When substitutional Zr on the Nb site (Zr_Nb) in BiNbO₄ in No. 13 (substitution level 1/4) is calculated with DFT (PBE), the calculated largest gap near E_F is 2.210 eV and the calculated gap between the highest occupied and lowest unoccupied levels is 0.000 eV. In experiments on BiNbO4 (Pnna), the optical gap is 3.08 eV (at an unstated temperature, by diffuse reflectance, on a polycrystal).

When GaAlN₂ in No. 156 is calculated with DFT (PBE), the calculated largest gap near E_F is 2.588 eV and the calculated gap between the highest occupied and lowest unoccupied levels is 2.588 eV.